Calculated properties

With PBE, we obtain for Co4HfZrSi4 [C2/m] a mean density of states in a window of roughly ±0.2 eV centred on E$_F$ of 0.527 states/eV per atom.
Calculations on a two-dimensional structure of CaSn$_3$O$_4$ (+1% biaxial strain in its plane) with PBE yield a mean NN distance of 2.197 angstrom, a geometric thickness (center to center of the outermost atoms) of 2.207 angstrom, a d$_{min}$(O–first shell) of 2.125 angstrom and a distance from oxygen to the furthest atom in its first coordination sphere of 2.346 angstrom.
With PBE, we obtain for monoclinic MgTiO$_3$ [C2/m] (+3% biaxial strain in the (001) plane) a CBM effective mass of 4.21 m_0.
Calculations on tetragonal Ti$_2$NbN$_3$ [I4/mmm] (+2.25% biaxial strain in the (001) plane, other dimensions held) with PBEsol yield a mean density of states in a window of roughly ±0.2 eV centred on E$_F$ of 0.453 states/eV per atom, a strain energy per atom of 22.43 meV/atom and a mean in-plane normal stress in the tension-positive convention of 15.54 GPa.
Calculations on Sn3S5Se [P3m1] (-0.75% biaxial strain in the (0001) plane) with r2SCAN+D3(BJ) yield a calculated lowest direct band-gap energy E$_{dir}$ of 1.552 eV.
Calculations on cubic TiCo$_2$Hg [Fm$\bar{3}$m] with PBE yield an average volume per atom of 14.0 Å³ per atom.
Calculations on tetragonal LiBO$_2$ with PBE+D3(BJ) yield an average volume per atom of 7.2 Å³ per atom. Experimentally, LiBO2 (P21/c) has a volume of 9.26 Å³/atom (diffraction).
Calculations on VMoN2 [P-3m1] (-3% biaxial strain in the (0001) plane) with PBEsol yield a wavenumber of the lowest-lying optical phonon at the Brillouin zone centre (negative if imaginary) of 242.3 cm^-1.
With PET-OMat-S (machine-learned potential), we obtain for monoclinic Ti$_2$PdNiSi$_4$ [Pm] (remark: without LO-TO splitting) an ω$_{max}$(Γ) of 451 cm^-1.
With PBE+D3(BJ), we obtain for monoclinic Cd$_2$SnZnO$_4$ [Pm] (-2.4% biaxial strain in the (001) plane) a strain energy per atom of 5.711 meV/atom and a mean in-plane normal stress in the tension-positive convention of -2.321 GPa.
Calculations on rhombohedral B$_2$NP [R3m] (+2% biaxial strain in the (0001) plane, other dimensions held) with PET-MAD-S 1.6 (machine-learned potential) yield a wavenumber of the lowest-lying optical phonon at the Brillouin zone centre (negative if imaginary) of 310.1 cm^-1.
With WC, we obtain for 21R-SiC (+1.6% biaxial strain in the (10-10) plane) a hole effective mass (harmonic mean over directions) of 0.646 m_0. Measurements on unstrained SiC (4H, P63mc) find a hole mass of 1 m_e (300 K).
Calculations on trigonal FeCoPt [P3m1] with PBEsol yield a mass density of 13.63 g/cc, a mean NN distance of 2.491 angstrom, a lattice parameter along the a axis of 2.650 angstrom, a lattice parameter c of 6.207 angstrom and a ⟨d$_{NN}$⟩ (Pt site, 12-fold coordination) of 2.653 angstrom.
Calculations on ideal beta-cristobalite GeO$_2$ (+2% biaxial strain in the (110) plane, other dimensions held) with PBE+D3(BJ) yield a calculated lowest direct band-gap energy E$_{dir}$ of 1.874 eV. Experimentally, unstrained GeO2 (rutile, P42/mnm) has a band gap of 4.68 eV (10 K, optical absorption).
Calculations on tetragonal HfTiN$_2$ [P4/mmm] (at 2.5 GPa) with r2SCAN+rVV10 yield a mean density of states in a window of roughly ±0.2 eV centred on E$_F$ of 0.382 states/eV per atom and a Fermi-surface average of v$_F$ of 7.865 10⁵ m/s.
Calculations on In2B4N5As [P3m1] with LDA (remark: doubtful: it includes the strain energy of another functional's geometry) yield a formation energy of -0.47 eV/atom.
Calculations on TiTaAl2 [Pmmm] (at 3 GPa) with PBEsol (remark: without LO-TO splitting) yield an ω$_{max}$(Γ) of 332 cm^-1.
Calculations on WC-type VN [P$\bar{6}$m2] with PBE yield a formation energy of -1.25 eV/atom. Experimentally, VN (fcc, Fm-3m) has a formation enthalpy of -217.1 kJ/mol, or -1.125 eV/atom.
With PBEsol, we obtain for a sheet of SrBiTe2F a mean NN distance of 2.764 angstrom, a geometric thickness (center to center of the outermost atoms) of 12.79 angstrom, a lattice parameter along the a axis of 4.287 angstrom and an average distance from the Te site to the atoms in its nearest-neighbour shell of 3.057 angstrom.
With r2SCANh, we obtain for monoclinic La$_2$ScGaO$_6$ [P2$_1$/c] (on the lattice of La2ScInO6) a calculated lowest direct band-gap energy E$_{dir}$ of 5.708 eV.
Calculations on NbWO5 [I4mm] (at 4.5 GPa) with PBE yield a mean density of states in a window of roughly ±0.2 eV centred on E$_F$ of 0.267 states/eV per atom.
With PBEsol, we obtain for Cs₂LiSbI₆ [Fm-3m] (under 1.5 GPa) a calculated VBM–CBM gap of 1.58 eV.
With LDA, we obtain for rhombohedral PbSnP$_2$ [R3m] (+4.5% biaxial strain in the (0001) plane, other dimensions held) a strain energy per atom of 34.05 meV/atom and a mean in-plane normal stress in the tension-positive convention of 3.697 GPa.
Calculations on tetragonal GeSi$_3$ [P$\bar{4}$m2] (+1.2% biaxial strain in the (100) plane) with GFN1-xTB (tight binding) (remark: without LO-TO splitting) yield an ω$_{max}$(Γ) of 428 cm^-1. Measurements on Si0.75Ge0.25 (diamond-type random alloy, Fd-3m) find a highest zone-centre phonon of 502 cm⁻¹ (film, 300 K, Raman scattering).
With PBEsol, we obtain for orthorhombic CoRuSi$_2$ [Pmm2] (on the lattice of CoNiSi2) a magnetic moment per atom of 0.12 μ_B/atom.
Calculations on corundum-type Ga$_2$O$_3$ (+2.4% biaxial strain in the (0001) plane, other dimensions held) with r2SCAN (remark: without LO-TO splitting) yield an ω$_{max}$(Γ) of 649 cm^-1. Experiment gives Ga2O3 (corundum, R-3c) a highest zone-centre phonon of 686.7 cm⁻¹ (film, Raman scattering).
Calculations on ZrTaGe₂ [Pmmm] with PET-OMAD-S (machine-learned potential) yield a wavenumber of the lowest-lying optical phonon at the Brillouin zone centre (negative if imaginary) of -35.93 cm^-1.
Calculations on Hf2GeSiO8 [I-4] with AM05 yield an average volume per atom of 10.0 Å³ per atom.
With PBE, we obtain for ilmenite-type MgSnO3 [R-3] (remark: without LO-TO splitting) an ω$_{max}$(Γ) of 597 cm^-1.
With PBE, we obtain for orthorhombic MnPO$_4$ [Cmcm] (+2% biaxial strain in the (001) plane, other dimensions held) a calculated VBM–CBM gap of 0.00 eV.
With SCAN, we obtain for HfTa2NbN4 [P3m1] (remark: doubtful: it includes the strain energy of another functional's geometry) a formation energy of -1.00 eV/atom.
Calculations on orthorhombic HfNiGe [Pnma] with PBE yield a formation energy of -0.74 eV/atom.